GGA-PBE gives Zr4ZnGeC2 (P-6m2) a unit-cell parameter a of 3.325 Å and a c lattice constant of 14.07 Å.

r²SCAN predicts that a P dopant on a S site (site 1 of 2) in HLiS (Pmc21) (1/8 substitution) has a unit-cell parameter a of 6.015 Å, a lattice constant b of 4.034 Å, a c lattice constant of 7.837 Å, an average distance from the dopant site to its nearest neighbor of 1.417 Å and a volumetric strain based on volume per atom of 1.637 %.

r²SCAN predicts that Sn substituting for As in K2AgAs (Cmcm) (25% Sn) has a unit-cell parameter a of 10.07 Å, a lattice constant b of 8.041 Å, a c lattice constant of 6.172 Å, a ⟨d_NN⟩ (dopant site, 2-fold coordination) of 2.698 Å and a volumetric strain based on volume per atom of 5.004 %.

GGA-PBE predicts that naumannite (Ag2Se) has a unit-cell parameter a of 4.519 Å, a lattice constant b of 7.088 Å and a c lattice constant of 7.697 Å. When it is measured, a = 4.336, b = 7.072, c = 7.779 Å (powder, 300 K, synchrotron XRD, on the paper's own axes).

GGA-PBEsol gives Co2Pd (Immm) a unit-cell parameter a of 2.590 Å, a lattice constant b of 3.500 Å and a c lattice constant of 7.929 Å.

GGA-PBE predicts that Al2As2InP (Imm2) has a unit-cell parameter a of 4.089 Å, a lattice constant b of 4.108 Å, a c lattice constant of 17.42 Å, a volumetric mass density of 3.967 g/cm^3, an average distance from each atom to its closest neighbor of 2.476 Å and a minimum interatomic distance of 2.418 Å.

GGA-PBE gives Al4IrRh (I4/mmm) a unit-cell parameter a of 6.057 Å and a c lattice constant of 5.627 Å.

GGA-PBE predicts that a Si dopant on a Ga site in GaLi2PTe (P4/mmm) (12.5% Si doping) has a unit-cell parameter a of 3.623 Å, a c lattice constant of 7.750 Å, a ⟨d_NN⟩ (dopant site, 4-fold coordination) of 2.410 Å and a volumetric strain based on volume per atom of -0.652 %.

GGA-PBE predicts that As5Ga4In (Imm2) has a unit-cell parameter a of 4.126 Å, a lattice constant b of 20.65 Å, a c lattice constant of 5.835 Å, a volumetric mass density of 5.133 g/cm^3, an average distance from each atom to its closest neighbor of 2.505 Å and a minimum interatomic distance of 2.489 Å.

r²SCAN gives N6NbTa5 (Pm) a unit-cell parameter a of 5.208 Å, a lattice constant b of 2.908 Å and a c lattice constant of 9.020 Å.

LDA gives Al2NP (P3m1) a unit-cell parameter a of 3.447 Å and a c lattice constant of 17.14 Å.

PBE+D3(BJ) predicts that a Sb dopant on a Te site in GaIn3Se3Te (P3m1) (1/4 substitution) has a unit-cell parameter a of 4.060 Å, a c lattice constant of 16.51 Å, a ⟨d_NN⟩ (dopant site, 3-fold coordination) of 2.605 Å and a volumetric strain based on volume per atom of -0.494 %.

GGA-PBE predicts that Sr substituting for Ba in rock-salt BaO (Fm-3m) (1 in 16) has a unit-cell parameter a of 5.550 Å, a ⟨d_NN⟩ (dopant site, 6-fold coordination) of 2.695 Å and a volumetric strain based on volume per atom of -1.155 %.

GGA-PBE gives a Co dopant on a Mn site in Fe3Mn (Cmmm) (11.1% Co doping) (remark: doubtful) a unit-cell parameter a of 2.823 Å, a lattice constant b of 3.999 Å, a c lattice constant of 8.044 Å, a ⟨d_NN⟩ (dopant site, 8-fold coordination) of 2.451 Å and a volumetric strain based on volume per atom of 0.820 %.

GGA-PBEsol gives CdMg2O4Zn (P3m1) a unit-cell parameter a of 3.323 Å, a c lattice constant of 10.75 Å, a volumetric mass density of 4.690 g/cm^3, an average distance from each atom to its closest neighbor of 1.992 Å and a minimum interatomic distance of 1.956 Å.

GGA-PBEsol gives a Sn dopant on a Ga site in CGaMo2 MAX phase ((0001) biaxial strain ε_∥ = +1.2% (ordered-cell indexing), 25% Sn) a unit-cell parameter a of 3.068 Å, a c lattice constant of 13.12 Å, a ⟨d_NN⟩ (dopant site, 12-fold coordination) of 2.990 Å and a volumetric strain based on volume per atom of 1.593 %.

GGA-PBEsol predicts that KAgTe (P4/nmm) has a unit-cell parameter a of 4.720 Å and a c lattice constant of 7.880 Å.

PBE+D3(BJ) predicts that Al substituting for Sn in alpha-SnO (P4/nmm) (1 in 16) has a unit-cell parameter a of 3.816 Å, a c lattice constant of 4.673 Å, a ⟨d_NN⟩ (dopant site, 4-fold coordination) of 1.831 Å and a volumetric strain based on volume per atom of -2.492 %.

GGA-PBEsol gives a S dopant on a N site (next to 2 Nb and 4 Ta) in N3Nb2Ta (Amm2) (6.67% S doping) a unit-cell parameter a of 2.887 Å, a lattice constant b of 2.961 Å, a c lattice constant of 15.38 Å, a ⟨d_NN⟩ (dopant site, 6-fold coordination) of 2.337 Å and a volumetric strain based on volume per atom of 2.853 %.

GGA-PBEsol predicts that a sheet of PtSe2 has a unit-cell parameter a of 3.700 Å and a vertical distance between the top and bottom atoms of 2.591 Å.

r²SCAN gives a B dopant on a C site (site 2 of 2) in C3Hf4N (R-3m) (1/12 substitution) a unit-cell parameter a of 3.267 Å, a c lattice constant of 31.96 Å, a ⟨d_NN⟩ (dopant site, 6-fold coordination) of 2.325 Å and a volumetric strain based on volume per atom of 0.682 %.

r²SCAN gives Ge substituting for Si (next to 2 Si and 4 Ti) in ZrTi3Si8 (Amm2) (6.25% Ge) a unit-cell parameter a of 7.187 Å, a lattice constant b of 3.576 Å, a c lattice constant of 13.99 Å, a ⟨d_NN⟩ (dopant site, 6-fold coordination) of 2.542 Å and a volumetric strain based on volume per atom of 0.903 %.

GGA-PBEsol predicts that CN2Ta2W (Amm2) has a unit-cell parameter a of 2.852 Å, a lattice constant b of 8.775 Å, a c lattice constant of 5.055 Å, a volumetric mass density of 15.38 g/cm^3, an average distance from each atom to its closest neighbor of 2.197 Å and a minimum interatomic distance of 2.179 Å.

PBE+D3(BJ) predicts that a Ge dopant on a Ga site (site 1 of 2) in epsilon-GaSe (2.78% Ge doping) has a unit-cell parameter a of 3.783 Å, a c lattice constant of 15.82 Å, a ⟨d_NN⟩ (dopant site, 4-fold coordination) of 2.530 Å and a volumetric strain based on volume per atom of 0.252 %.

PBE+D3(BJ) predicts that TlGaSe2 (P-6m2) has a unit-cell parameter a of 3.954 Å and a c lattice constant of 16.32 Å.

GGA-PBE predicts that AsBa2Br2K (Amm2) has a unit-cell parameter a of 12.60 Å, a lattice constant b of 4.646 Å, a c lattice constant of 8.043 Å, a volumetric mass density of 3.869 g/cm^3, an average distance from each atom to its closest neighbor of 3.323 Å and a mean nearest-neighbour (NN) distance of potassium for a coordination number of 6 of 3.393 Å.

GGA-PBE predicts that a Pt dopant on an Au site in AuGeSc (P63mc) (1/12 substitution) has a unit-cell parameter a of 4.356 Å, a c lattice constant of 6.913 Å, a ⟨d_NN⟩ (dopant site, 7-fold coordination) of 2.676 Å and a volumetric strain based on volume per atom of -0.462 %.

GGA-PBEsol gives NbO (Pm-3m) a unit-cell parameter a of 4.192 Å, a volumetric mass density of 7.364 g/cm^3, an average distance from each atom to its closest neighbor of 2.096 Å and a mean nearest-neighbour (NN) distance of niobium for a coordination number of 4 of 2.096 Å. Measurements on NbO (Pm-3m) find a = 4.21 Å (NaCl type) and a density of 7.3 g/cm³ (cubic, theoretical density).

r²SCAN predicts that CTiW (P3m1) has a unit-cell parameter a of 3.001 Å and a c lattice constant of 4.818 Å.

r²SCAN predicts that cubic Ba2O6TaY has a unit-cell parameter a of 8.462 Å, a volumetric mass density of 7.020 g/cm^3, an average distance from each atom to its closest neighbor of 2.220 Å and a minimum interatomic distance of 1.997 Å. Measurements on it find a = 8.423 Å (powder, X-ray diffraction).

GGA-PBEsol gives SSeZn2 (R3m) a unit-cell parameter a of 3.883 Å and a c lattice constant of 19.04 Å.

GGA-PBEsol gives Co3Si (P63/mmc) a unit-cell parameter a of 4.889 Å, a c lattice constant of 3.904 Å, a volumetric mass density of 8.419 g/cm^3, an average distance from each atom to its closest neighbor of 2.408 Å and a minimum interatomic distance of 2.408 Å. In the lab, it shows a = 4.98, c = 4.07 Å (powder).